Simulation summary

crystal	space group	case	method	remark	result	expt.
NiSe	P4₂/mmc, tetragonal	-1.5% axial strain in the [001] direction	LDA+SOC	-	average electron speed at the Fermi level 1.987 10⁵ m/s	-
NiFeSe₂	P-4m2, tetragonal	-	LDA	not the ground state; doubtful	heat of formation -0.3 eV/atom	-
CdSn₂GeO₄	Cm, monoclinic	-	PBEsol	doubtful: it includes the strain energy of another functional's geometry	heat of formation -1.0 eV/atom	-
Mg₂Zn₂S₃Se	P1, triclinic	Cm-ordered, unlike-pair fraction 50%	PBE	doubtful: it relaxed to a cell whose proportions differ from the given one's by over 8%	relative energy vs. the Cm ordering with 58% heteroatomic pairs -1.748 meV/atom	-
SrCaHf₂O₆	P4/mmm, tetragonal	-	LDA	-	me* 0.46 m₀	-
HfGeO₄	Cmmm, orthorhombic	-	r2SCAN	-	directionally averaged hole effective mass (harmonic mean) 1.677 m₀	-
L10 PtPd	-	biaxially strained by +1.5% in the (001) plane, cell otherwise fixed	EAM (force field)	-	strain-induced change in total energy 11.03 meV/atom; avg. in-plane stress (+ = tension) 7.577 GPa	-
Pd₄GeSi₃	P2₁/m, monoclinic	-	PBEsol	-	density of states within about 0.4 eV of the Fermi energy 0.269 states/eV per atom	-
Na₂TaNbO₆	P4/mmm, tetragonal	-	PBEsol	-	lattice constant a 3.944 Å; unit-cell parameter c 7.887 Å; D_calc 5.628 g/cm^3; average nearest-neighbor distance 2.130 Å; minimum first-shell distance around Na 2.771 Å; longest center-to-vertex distance in the Na coordination polyhedron 2.807 Å	-
Sn₂GeC	Pmm2, orthorhombic	-	PBE	-	cell volume per atom 22 Å³/atom	-
HfSiO₄	P4/mmm, tetragonal	-	r2SCAN	-	heat of formation -2.6 eV/atom	HfSiO4 (I41/amd): formation enthalpy = -2050 kJ/mol, or -3.542 eV/atom (powder, 298 K, drop solution calorimetry)
LaNiGa2	Cmmm	at 9 GPa	r2SCAN	-	cell volume per atom 18 Å³/atom	-
CsH2SbO4	P21	-1.5% biaxial strain in the (001) plane	PBE	-	longest center-to-vertex distance in the Sb coordination polyhedron 1.942 Å; perpendicular strain ε⊥ along the (001) normal 1.585 %	-
MoSi2	Fm-3m	-	r2SCAN	-	density of states within about 0.2 eV of the Fermi energy 0.734 states/eV per atom; average electron speed at the Fermi level 4.696 10⁵ m/s	-
Bi₂FeAlO₆	R3, rhombohedral	shear strain of +6.75% between the [1-100] and [0001] directions	PBEsol	doubtful	me* 4.79 m₀	-
Ge₂SSe	-	2D sheet	LAK	doubtful	electron affinity 2.9 eV	-
GaAlNSb	P3m1, trigonal	cell parameters taken from InAlNSb	PBE	-	density of states within about 0.2 eV of the Fermi energy 0.325 states/eV per atom	-
Cs₂TaNbO₆	Fm-3m, cubic	-	WC	-	cell volume per atom 14 Å³/atom	-
MoCrO₃F₂	P2₁/m, monoclinic	-	PBE+U	-	lattice constant a 3.717 Å; unit-cell edge length b 10.02 Å; unit-cell parameter c 5.438 Å; conventional unit-cell parameter β 106.4 deg	-
BaZrO3	Pm-3m	on the lattice of BaMoO3	PBEsol	-	average nearest-neighbor distance 2.172 Å; ⟨dNN⟩ (Zr site, 6-fold coordination) 2.006 Å	-
Hg₂SeTe	P-4m2, tetragonal	cell parameters taken from Cd₂SeTe	LDA	without LO-TO splitting	highest Γ-point phonon frequency 164 cm-1	-
Ba2AlTaO6	Fm-3m	-	HSE06@PBE	-	theoretical minimum direct band gap 5.457 eV	-
Y₂AlN₃	P-3m1, trigonal	at a pressure of 3 GPa	PBE	-	cell volume per atom 12 Å³/atom	-
CuInP2Se6	P-31c	-0.75% biaxial strain in the (0001) plane	PBE+D3(BJ)	-	theoretical energy gap 0.2 eV	-
Ga₇AlSb₈	Pmm2, orthorhombic	under biaxial strain of -1.6% in the (001) plane	PBEsol	-	longest center-to-vertex distance in the Sb coordination polyhedron 2.650 Å; perpendicular strain ε⊥ along the (001) normal 1.481 %	-
MgCrFe₄O₈	Imm2, orthorhombic	-	PBE+U	-	magnetization M 0.3 Bohr magnetons per atom	-
Sb₂STe₂	-	2D sheet, under an in-plane biaxial strain of -0.75%	LDA	-	strain-induced change in total energy 0.961 meV/atom; avg. in-plane σ2D (tension > 0) -0.682 N/m	-
RbNa5S6	Amm2	-	LDA	-	me* 0.34 m₀	-
Cd₃In	Pm-3m, cubic	-	PBE	-	lattice constant a 4.576 Å; D_calc 7.836 g/cm^3; average nearest-neighbor distance 3.235 Å	-
RbFe₂Bi₂	I4/mmm, tetragonal	spins antiparallel between neighbouring (001) planes	PBEsol	-	magnetization M 0.0 Bohr magnetons per atom	-
RbGeBr₃	Pm-3m, cubic	cell parameters taken from RbSnBr₃	PET-OMat-S (machine-learned potential)	-	G_VRH 7.66 GPa; Hill Young's modulus EH 18.35 GPa; second-order elastic constant C11 21.65 GPa; second-order elastic constant C12 4.33 GPa; second-order elastic constant C44 7.06 GPa; Voigt-Reuss-Hill Poisson ratio ν_VRH 0.197	-
ZrRuNiSi₂	I-4m2, tetragonal	-	revPBE	-	heat of formation -0.8 eV/atom	-